{"formula": "trigonal ordered W0.5Mo0.5SSe", "sg": "P3m1", "case": "-0.75% biaxial strain in the (0001) plane", "xc": "vdW-DF-C09", "effective mass of electrons [mₑ]": 0.52}
{"formula": "GeBi2Te4", "case": "isolated sheet, +3% biaxial strain in its plane", "xc": "DFT (PBE)", "strain-induced change in total energy [meV/atom]": 13.00, "average in-plane stress (tensile positive) [N/m]": 2.756}
{"formula": "Mg2ZnCdO4", "sg": "P-4m2", "case": "+1% uniaxial strain along [110]", "xc": "DFT (PBEsol)", "volume [Å³ per atom]": 12.9}
{"formula": "hexagonal niobium nitride", "sg": "P63mc", "xc": "DFT (r2SCAN)", "volume [Å³ per atom]": 13.1, "measured": "NbN (Fm-3m): volume = 10.57 Å³/atom (diffraction)"}
{"formula": "rutile titanium dioxide", "case": "+2.4% biaxial strain in the (110) plane", "xc": "GFN1-xTB (tight binding)", "reciprocal of the direction-averaged inverse hole effective mass [mₑ]": 0.843, "strain-induced change in total energy [meV/atom]": 11.25, "average in-plane stress (σxx + σyy)/2 (tensile > 0) [GPa]": 7.718, "measured": "unstrained TiO2 (anatase, I41/amd): hole mass = 0.8 m_e (298 K)"}
{"formula": "orthorhombic ordered Sc0.4In0.2Al0.4N", "sg": "Immm", "xc": "DFT (PBEsol)", "remark": "doubtful", "reciprocal of the direction-averaged inverse hole effective mass [mₑ]": 0.501}
{"formula": "CdZnSe2", "sg": "P3m1", "xc": "HSE06@PBE", "calculated band gap [eV]": 1.47, "measured": "CdZnSe2 (alloy, F-43m): band gap = 2.1 eV (experimental value quoted from Adachi's 2009 compilation)"}
{"formula": "hexagonal CuBa2S3", "sg": "P-6", "xc": "SevenNet-0 (machine-learned potential)", "frequency of the lowest Γ-point optical mode (negative values denote imaginary frequencies) [cm⁻¹]": 46.74}
{"formula": "trigonal Ga2In4P3Sb3", "sg": "P3m1", "case": "on the lattice of In4Al2P3Sb3", "xc": "DFT (PBEsol)", "average nearest-neighbor distance [Å]": 2.566, "average distance from the Ga site to its 4 nearest neighbors [Å]": 2.606}
{"formula": "monoclinic Nb4Ta2C3", "sg": "C2/m", "case": "C2/m order with 44% unlike pairs", "xc": "DFT (LDA)", "D_calc [g/cm3]": 10.51, "average nearest-neighbor distance [Å]": 2.165, "a-axis lattice constant [Å]": 11.17, "b lattice parameter [Å]": 3.089, "c [Å]": 7.266, "β (conventional cell) [deg]": 104.0}
{"formula": "alpha-tantalum", "case": "at 2 GPa", "xc": "DFT (PBEsol)", "compression modulus [GPa]": 216, "measured": "Ta (bcc, Im-3m) at ambient pressure: bulk modulus = 196.3 GPa (polycrystal, 298 K)"}
{"formula": "trigonal NiCo8Mn", "sg": "P3m1", "xc": "DFT (PBEsol)", "remark": "doubtful", "density of states within about 0.2 eV of the Fermi energy [states/eV per atom]": 1.114, "spin polarization around the Fermi energy [%]": -28.50, "maximum local spin moment [μ_B]": 1.596}
{"formula": "monoclinic CSi3O8", "sg": "C2", "xc": "SevenNet-l3i5+D3(BJ) (machine-learned potential)", "ΔHf [eV atom⁻¹]": -2.30}
{"formula": "CdZnS2", "sg": "R3m", "case": "-2% biaxial strain in the (0001) plane", "xc": "PET-OMAD-S (machine-learned potential)", "strain-induced change in total energy [meV/atom]": 6.251, "average in-plane stress (σxx + σyy)/2 (tensile > 0) [GPa]": -2.349}
{"formula": "tetragonal In3As2Sb", "sg": "I-4m2", "xc": "DFT (LDA)", "frequency of the lowest Γ-point optical mode (negative values denote imaginary frequencies) [cm⁻¹]": 40.96}
{"formula": "cubic Ag4ScLu3", "sg": "Im-3m", "xc": "PET-MAD-S 1.6 (machine-learned potential)", "ΔHf [eV atom⁻¹]": -0.31}